First-principles data

MgTe, (11-20) film, about 9 Å thick, with S for the outermost Te by HSE06 => ionization energy 6.62 eV
GeSi<sub>2</sub>N<sub>4</sub>(010) surface [P2<sub>1</sub>/m, #11], film 7.5 angstroms in thickness by LAK => ionization energy 6.07 eV
Li2GeO3 [Cmc21], (100) surface, 14.4 Å film by PBE => ionization energy 6.16 eV
CaC2-II [C2/c], (010) surface, 8.2 Å film by r2SCAN => ionization energy 5.56 eV
tungsten telluride, 2D sheet by LDA => ionization energy 4.98 eV
ordered InSb<sub>0.5</sub>As<sub>0.5</sub>(100) surface [P-4m2, #115], film 6.8 angstroms in thickness by PBE => ionization energy 4.64 eV
zinc-blende ZnSe(110) surface [F-43m, #216], film 12.2 angstroms in thickness by PBEsol => ionization energy 5.67 eV; vs measured: ionisation energy = 6.82 eV ((110) face, photothreshold)
Ge<sub>2</sub>NBr, 2D sheet by SCAN => ionization energy 5.56 eV
ordered HfS<sub>0.5</sub>Se<sub>1.5</sub> [Pm, #6], 2D sheet, 1L by PBE0@PBE => ionization energy 6.49 eV
antifluorite rubidium selenide(111) surface [Fm-3m, #225], film 4.6 angstroms in thickness by r²SCAN+rVV10 => ionization energy 3.13 eV
BiSbSe<sub>3</sub> [R3m, #160], 2D sheet, thickness of 2 layers by HSE06 (remark: doubtful) => ionization energy 5.67 eV
3R-tungsten disulphide [R3m, #160], 2D sheet, 1L by r²SCAN+rVV10 => ionization energy 5.91 eV; vs measured: WS2 (R3m): ionisation energy = 5.74 eV (film, 1 layer)
SnGeSSe(11-20) surface [R3m, #160], film 4.0 angstroms in thickness by HSE06@PBE => ionization energy 5.26 eV
1T-HfSe2 [P-3m1], sheet, 4 layers by LAK => ionization energy 5.83 eV
W<sub>2</sub>MoS<sub>5</sub>Se [Cm, #8], 2D sheet, thickness of 2 layers by LDA (remark: doubtful) => ionization energy 5.66 eV
demicheleite-(I) (bismuth sulfide iodide), (010) facet, film 6.2 angstroms in thickness by PBEsol => ionization energy 5.49 eV; vs measured: BiSI (Pnma): ionisation energy = 6.1 eV (approximate; BiOI contamination observed on sample surface)
CdI2-type magnesium iodide, 2D sheet, thickness of 2 layers by HSE06@PBE => ionization energy 6.97 eV
MgZnO2 [P3m1], (11-20) surface, 6.5 Å film by PBEsol => ionization energy 5.78 eV
InGa<sub>3</sub>AlP<sub>5</sub>(11-20) surface [R3m, #160], film 5.9 angstroms in thickness by r2SCAN => ionization energy 5.68 eV
diamond (carbon), (110) facet, 15.1 Å slab, dangling bonds saturated with H by PBEsol => ionization energy 2.98 eV
gamma-Y2Si2O7 [P21/c], (010) surface, 5.4 Å film by LDA => ionization energy 6.43 eV
TiSiC<sub>2</sub>(11-20) surface [P3m1, #156], film 4.9 angstroms in thickness by PBEsol => ionization energy 4.30 eV
gallium tantalate(110) surface [I4<sub>1</sub>/amd, #141], film 9.1 angstroms in thickness by optB88-vdW => ionization energy 7.75 eV
zinc-blende cadmium telluride(110) surface [F-43m, #216], film 6.8 angstroms in thickness by revPBE+D3 => ionization energy 5.08 eV; vs measured: ionisation energy = 5.8 eV ((110) face)